First-principles data

When VWRhNi (#47) is calculated with r2SCAN, the lowest zone-centre optic mode frequency (negative when imaginary) is 141.7 1/cm.
When BaRuPb2O6 (R-3) (on the lattice of CaRuPb2O6) is calculated with HSE06, the net spin moment is 0.20 μB/atom.
We ran OFR2 on LaPdSi (#109) (+2.25% uniaxial strain along [110]) and found that its density of states N(E) averaged over approximately E_F ± 0.2 eV is 0.623 states/eV per atom, its total energy per atom referenced to zero strain is 2.812 meV atom⁻¹ and its uniaxial stress (+ tensile, − compressive) is 1.903 GPa.
When SiTe2 (#122) is calculated with r2SCAN, the highest Gamma-point phonon wavenumber of the calculated cell is 377.5 1/cm.
When BaScPdCd (#160) is calculated with r2SCAN, the mass per unit volume is 5.634 g/cm3, the mean nearest-neighbor separation is 2.931 angstrom, the lattice parameter a is 4.805 angstrom, the cell parameter along the c axis is 17.74 angstrom and the average nearest-neighbor distance at the 6-coordinate Sc site is 2.844 angstrom.
When B2NP (#31) (at 6 GPa) is calculated with PBE0, the calculated E_gap is 1.89 eV.
We ran MACE-MPA-0 (machine-learned potential) on V2TiSiC4 (#156) and found that its average volume per atom is 11.7 A^3/atom.
When Cu2Bi2O2SSe (P4mm) (-1.2% uniaxial strain along [001]) is calculated with DSH, the calculated E_gap is 1.37 eV. In the lab, unstrained BiCuOS0.5Se0.5 (alloy, P4/nmm) shows a band gap of 0.89 eV (infrared diffuse reflectance).
We ran rev-vdW-DF2 on MgLaPd2Ge (#119) and found that its density of states N(E) averaged over approximately E_F ± 0.2 eV is 0.698 states/eV per atom.
We ran r2SCAN on BiInS3 (#11) (+0.8% biaxial strain in the (010) plane) and found that its lattice parameter a is 6.659 angstrom, its length of lattice vector b is 3.883 angstrom, its mass per unit volume is 5.334 g/cm3, its mean nearest-neighbor separation is 2.647 angstrom, its shortest center-to-vertex distance in the In coordination polyhedron is 2.618 angstrom and its d_max from In to its first coordination shell is 2.697 angstrom.
We ran r2SCAN on Al2GeO5 (#63) and found that its lowest zone-centre optic mode frequency (negative when imaginary) is 162.3 1/cm, its average electronic part of the relative permittivity is 3.180 and its orientationally averaged refractive index in the long-wavelength limit is 1.783.
When Ta3Nb5Au2 (#38) (at 2 GPa) is calculated with PET-MAD-S 1.6 (machine-learned potential) (remark: without LO-TO splitting), the top zone-centre optical mode is 208 1/cm.
When Ta2NbAsB2 (Amm2) (on the lattice of Ta2NbAsP2) is calculated with HSE12s, the calculated E_gap is 0.00 eV.
When TaNbW2Mo8 (#2) (-1.2% biaxial strain in the (100) plane) is calculated with HSE06, the density of states N(E) averaged over approximately E_F ± 0.4 eV is 0.381 states/eV per atom, the total energy per atom referenced to zero strain is 7.181 meV atom⁻¹ and the average in-plane stress (tensile positive) is -6.232 GPa.
When SnPb5Si2 (#38) is calculated with r2SCAN, the mass per unit volume is 7.208 g/cm3, the mean nearest-neighbor separation is 2.761 angstrom, the lattice parameter a is 4.588 angstrom, the length of lattice vector b is 9.055 angstrom, the cell parameter along the c axis is 13.43 angstrom and the average nearest-neighbor distance at the 4-coordinate Pb site is 2.889 angstrom.
When Pt (#63) is calculated with N12, the density of states N(E) averaged over approximately E_F ± 0.2 eV is 1.874 states/eV per atom, the mean Fermi speed is 3.692 10⁵ m/s and the total energy with respect to the face-centered cubic phase is 56.65 meV atom⁻¹.
When Bi3SbGe2O10 (P1) is calculated with MACE-MPA-0 (machine-learned potential), the E_form is -1.60 eV per atom.
When ScNbFe4 (#216) is calculated with HSE06, the calculated E_gap is 0.00 eV.
We ran r2SCAN on Sc3In3HfSe8 (#166) (remark: doubtful: the gap is so narrow that the bands may be inverted) and found that its hole effective mass m_h* harmonically averaged over directions is 0.219 m_e.
We ran LAK on Ir2CuAl (P4/mmm) and found that its density of states N(E) averaged over approximately E_F ± 0.2 eV is 0.920 states/eV per atom and its mean Fermi speed is 3.133 10⁵ m/s.
When CaScCo2Pb2 (#164) is calculated with PBEsol, the E_form is -0.23 eV per atom.
When Zr2NbB6 (#191) is calculated with PBEsol, the E_form is -0.98 eV per atom.
We ran PBEsol on In4Si3GeO14 (R-3m) and found that its longitudinal acoustic velocity (polycrystalline average) is 7.501 km/s, its aggregate shear-wave velocity V_S is 3.877 km/s and its Debye temperature from elastic wave velocities is 603.1 K.
We ran PBEsol on ScAg3As2O8 (#12) (+1% uniaxial strain along [010]) (remark: doubtful) and found that its average electronic part of the relative permittivity is 4.778 and its orientationally averaged refractive index in the long-wavelength limit is 2.186.
When Nb4B2SnTe (#187) is calculated with HSE06 (remark: without LO-TO splitting), the top zone-centre optical mode is 644 1/cm.
When Ni2In-type CaH2 (P63/mmc) (started as Cmcm) is calculated with HSE12, the calculated minimum vertical band gap is 3.821 eV.
We ran PBEsol on Sn5GeSi4C2 (#8) (+2% biaxial strain in the (001) plane) (remark: without LO-TO splitting) and found that its top zone-centre optical mode is 759 1/cm.
We ran G0W0+BSE on LaYO3 (#11) and found that its n at 589 nm including e–h interaction is 1.992.
We ran PBEsol on BeCdO2 (Pmn21) and found that its lowest zone-centre optic mode frequency (negative when imaginary) is 66.68 1/cm.
When YCuS2 (#156) is calculated with LDA, the Debye temperature from elastic wave velocities is 366.0 K.
We ran r2SCAN on Sc2InN3 (#164) (at 8 GPa) and found that its average volume per atom is 11.4 A^3/atom.
We ran HSE06+D3 on YPSe4 (#2) (at 1.5 GPa) and found that its calculated minimum vertical band gap is 2.040 eV.